{"formula": "Sb2Te3", "sg": "R-3m", "case": "-2% biaxial strain in the (0001) plane", "xc": "PET-MAD-S 1.6+D3(BJ) (machine-learned potential)", "atomic volume [Å^3/atom]": 32.1, "experiment": "unstrained Sb2Te3 (R-3m): volume = 31.24 Å³/atom (diffraction)"}
{"formula": "KHgCO3F", "sg": "P-6m2", "xc": "PW91", "calculated band gap [eV]": 0.31}
{"formula": "S5Se3Zn8", "sg": "P3m1", "case": "+2% equibiaxial strain in (0001)", "xc": "Stillinger-Weber (force field)", "strain energy [meV/atom]": 6.857, "average in-plane normal stress (+ tensile, − compressive) [GPa]": 2.618}
{"formula": "GaIn3Se4", "sg": "P3m1", "case": "-1% equibiaxial strain in (0001)", "xc": "PET-OMAD-S+D3(BJ) (machine-learned potential)", "atomic volume [Å^3/atom]": 25.9}
{"formula": "rutile-type ruthenium dioxide", "xc": "WC", "electronic density of states near the Fermi level (within about 0.2 eV) [states/eV per atom]": 0.573}
{"formula": "FeNi3", "sg": "Fm-3m", "xc": "MEAM (force field)", "atomic volume [Å^3/atom]": 11.3, "experiment": "FeNi3 (Pm-3m): volume = 11.14 Å³/atom (diffraction)"}
{"formula": "AgNiRu2", "sg": "P4mm", "xc": "PBE", "atomic volume [Å^3/atom]": 14.1}
{"formula": "Ba2Mn2OSe2F2", "sg": "I4/mmm", "case": "spins ferromagnetic", "xc": "r2SCAN", "remark": "doubtful: it includes the strain energy of another functional's geometry", "ΔHf [eV/atom]": -2.57}
{"formula": "Au4Pb2P3Sb", "sg": "Cm", "case": "+1% uniaxial strain along [100]", "xc": "PBE", "electronic density of states near the Fermi level (within about 0.2 eV) [states/eV per atom]": 0.335}
{"formula": "tetragonal barium titanate", "sg": "P4mm", "xc": "WC", "ΔHf [eV/atom]": -3.19, "experiment": "formation enthalpy = -1660 kJ/mol (298 K, Barin's thermochemical tables)"}
{"formula": "hexagonal Na3Sb", "sg": "P63/mmc", "case": "+0.75% biaxial strain in the (0001) plane", "xc": "WC", "harmonic mean of the directional hole effective masses [m0]": 0.186, "strain energy [meV/atom]": 0.583, "average in-plane normal stress (+ tensile, − compressive) [GPa]": 0.409}
{"formula": "wurtzite GaP", "sg": "P63mc", "case": "+3% biaxial strain in the (0001) plane", "xc": "PBE", "minimum optical phonon frequency ω_min at the Γ point (imaginary modes negative) [1/cm]": 78.51}
{"formula": "AlFeLa2O6", "sg": "P4/mmm", "case": "at a pressure of 1.5 GPa", "xc": "PBE", "atomic volume [Å^3/atom]": 11.2}
{"formula": "KLa2RbS4", "sg": "C2/m", "case": "in the RbKHo2S4 lattice", "xc": "HSE06", "calculated band gap [eV]": 3.16}
{"formula": "Ge4SeTe3", "case": "two-dimensional structure", "xc": "r2SCAN+rVV10", "VBM depth below vacuum [eV]": 4.38}
{"formula": "pseudocubic cadmium indium selenide", "case": "-2.4% [100] uniaxial strain", "xc": "PBEsol", "c-axis lattice parameter [Å]": 5.964, "crystal density [g/cm^3]": 5.544, "average distance from each atom to its closest neighbor [Å]": 2.609, "shortest bond length from Cd to its first coordination sphere [Å]": 2.639, "d_max from Cd to its first coordination shell [Å]": 2.639, "mean transverse strain ε_trans [%]": 0.995, "experiment": "unstrained CdIn2Se4 (P-42m): a = 5.814, c = 5.815 Å (300 K, powder X-ray diffraction); unstrained CdIn2Se4 (tetragonal pseudocubic, P-42m): density = 5.54 g/cm³"}
{"formula": "C3Ge2Pb5", "sg": "P3m1", "case": "at a pressure of 0.5 GPa", "xc": "r2SCAN", "atomic volume [Å^3/atom]": 23.6}
{"formula": "AuCu3O8", "sg": "Amm2", "xc": "LDA", "remark": "doubtful: it relaxed to a cell whose proportions differ from the given one's by over 8%", "atomic volume [Å^3/atom]": 9.6}
{"formula": "CdHgAsCl", "sg": "P3m1", "case": "on the lattice of CdHgPCl", "xc": "PBE", "average distance from each atom to its closest neighbor [Å]": 2.597, "average As-site bond length (4 nearest neighbors) [Å]": 2.554}
{"formula": "Ge4PbSi3", "sg": "P3m1", "xc": "SevenNet-0 (machine-learned potential)", "remark": "doubtful: it relaxed to a cell whose proportions differ from the given one's by over 8%", "atomic volume [Å^3/atom]": 24.4}
{"formula": "GeN8Si5", "sg": "Pm", "case": "+1.2% equibiaxial strain in (010)", "xc": "PBEsol", "calculated lowest direct bandgap [eV]": 3.861}
{"formula": "MnPd2Pt2Ru3", "sg": "Pmmm", "case": "in the MnFe3Pt2Pd2 lattice", "xc": "LDA", "electronic density of states near the Fermi level (within about 0.2 eV) [states/eV per atom]": 1.148, "spin polarization P close to the Fermi level [%]": 10.13, "largest single-site spin moment (m_max) [μ_B]": 1.331}
{"formula": "CrNbO6SnSr", "sg": "F-43m", "xc": "PBE", "remark": "not the ground state", "total magnetic moment per atom [μB/atom]": 0.30}
{"formula": "hexagonal tungsten carbide", "case": "-2% equibiaxial strain in (0001)", "xc": "PBE", "a-axis length [Å]": 2.866, "c-axis lattice parameter [Å]": 2.872, "crystal density [g/cm^3]": 15.92, "average distance from each atom to its closest neighbor [Å]": 2.191, "shortest bond length from W to its first coordination sphere [Å]": 2.191, "d_max from W to its first coordination shell [Å]": 2.191, "experiment": "unstrained WC (hexagonal, MoC type, P-6m2): a = 2.9, c = 2.831 Å; unstrained WC (α, hexagonal, P-6m2): density = 15.7 g/cm³ (293 K)"}
{"formula": "Hg5Se4Te", "sg": "Imm2", "xc": "optB88-vdW", "calculated band gap [eV]": 0.00}
{"formula": "Al3GaSb4", "sg": "P-43m", "xc": "PBE+D3", "calculated lowest direct bandgap [eV]": 0.658}
{"formula": "AgCr2CuSe4", "sg": "Cm", "case": "+3% equibiaxial strain in (001)", "xc": "r2SCAN", "total magnetic moment per atom [μB/atom]": 0.75}
{"formula": "CGa4", "sg": "P-43m", "xc": "r2SCAN", "ΔHf [eV/atom]": 0.53}
{"formula": "monoclinic tricobalt tetraselenide", "xc": "PBE", "electronic density of states near the Fermi level (within about 0.2 eV) [states/eV per atom]": 0.744, "largest single-site spin moment (m_max) [μ_B]": 0.031, "spin polarization P close to the Fermi level [%]": -8.26}
{"formula": "HfTi3O8", "sg": "C2/m", "case": "+4.5% biaxial strain in the (100) plane, other dimensions held", "xc": "PBEsol", "average distance from each atom to its closest neighbor [Å]": 2.016, "shortest bond length from Ti to its first coordination sphere [Å]": 1.992, "d_max from Ti to its first coordination shell [Å]": 2.085}
{"formula": "GeSiO4", "sg": "P21", "case": "on the lattice of SnSiO4", "xc": "PBE0", "calculated lowest direct bandgap [eV]": 6.762}
{"formula": "rock-salt YSb", "sg": "Fm-3m", "xc": "PBEsol", "electronic density of states near the Fermi level (within about 0.2 eV) [states/eV per atom]": 0.148}